| crystal | symmetry | system | measured | method | volume per atom [A^3/atom] |
|---|---|---|---|---|---|
| YCuIn | P-62m | - | - | DFT (LDA) | 19.5 |
| NbPd2 | Immm | at 6 GPa | - | PET-OMat-S (machine-learned potential) | 15.5 |
| SnGe2 | P-3m1 | -1% biaxial strain in the (0001) plane | - | HSE12 | 26.2 |
| BaN6 (barium azide) | Fddd | - | - | DFT-HSE06 | 17.6 |
| MgAgAs-type ScAuSn | - | at 1.5 GPa | ScAuSn (F-43m) at ambient pressure: volume = 22.04 Å³/atom (diffraction) | PET-OMAD-S (machine-learned potential) | 21.7 |
| Cu3Sn | P63/mmc | - | Cu3Sn (Cmcm): volume = 14.29 Å³/atom (293 K, diffraction) | DFT-r2SCAN | 14.1 |
| NaBiSe2 | R3m | - | - | rSCAN | 27.5 |
| wurtzite silicon carbide | - | - | volume = 10.34 Å³/atom (diffraction) | GFN1-xTB (tight binding) | 11.3 |
| Sr2Ca2Mg2P2BiSb | Cm | - | - | r2SCAN+SOC | 29.0 |
| FePd (iron palladium) | I41/amd | +1% (001) biaxial strain | - | PET-OMat-S (machine-learned potential) | 14.0 |
| Pb3Ge2Sn | P3m1 | - | - | DFT-r2SCAN | 34.1 |
| KICl2 (potassium dichloroiodate(I)) | P63/mmc | - | KICl2 (P21/c): volume = 33.47 Å³/atom (diffraction) | DFT-PBEsol | 41.2 |
| WRuIr2 | P4/mmm | - | - | DFT-PBEsol | 14.2 |
| CaAl2PtPb | Fmm2 | - | - | DFT-HSE06 | 21.7 |
| 4H-tin(IV) sulfide | P63mc | +1.5% (0001) biaxial strain | - | r2SCAN+D3(BJ) | 23.4 |
| GeO2 | I4/m | - | GeO2 (P42/mnm): volume = 9.23 Å³/atom (diffraction) | rigid-ion Morse (force field) | 11.6 |
| NbNi | P4/nmm | - | - | DFT-r2SCAN | 14.4 |
| NbRh2 | P63/mmc | - | - | r2SCAN+rVV10 | 15.0 |
| TaW2MoP4 | Amm2 | - | - | DFT-r2SCAN | 14.8 |
| AlBNP | Pmc21 | - | - | DFT-r2SCAN | 11.6 |
| AsPO2F6 | P-1 | at 8 GPa | - | rVV10 | 10.7 |
| La2Cu | P-3m1 | - | - | PET-OMat-S (machine-learned potential) | 30.4 |
| Au2AgZn | P4/mmm | at 3 GPa | - | PET-MAD-S 1.6 (machine-learned potential) | 16.2 |
| TaMo2 | P4/mmm | - | - | DFT-r2SCAN | 16.3 |
| MgTl2SiTe4 | I-42m | -1.5% uniaxial strain along [100] | - | PET-OMat-S (machine-learned potential) | 32.7 |
| AlIn2AuO6 | P-1 | - | - | DFT-HSE06 | 11.2 |
| ScTaO4 (scandium tantalate) | C2/c | - | - | DFT-r2SCAN | 11.0 |
| PbSi4C3Ge2 | Cm | - | - | HSE12 | 15.1 |
| HfCuZn6 | P4/mmm | - | - | DFT-HSE06 | 15.2 |
| Al2NP | Pmn21 | at 12 GPa | - | DFT (LDA) | 13.1 |
| Ba2V3O9 | P21 | - | volume = 14.70 Å³/atom (diffraction) | r2SCAN+D3(BJ)-ATM | 14.7 |
| HfRhPt | P63/mmc | - | - | PET-MAD-S 1.6 (machine-learned potential) | 16.3 |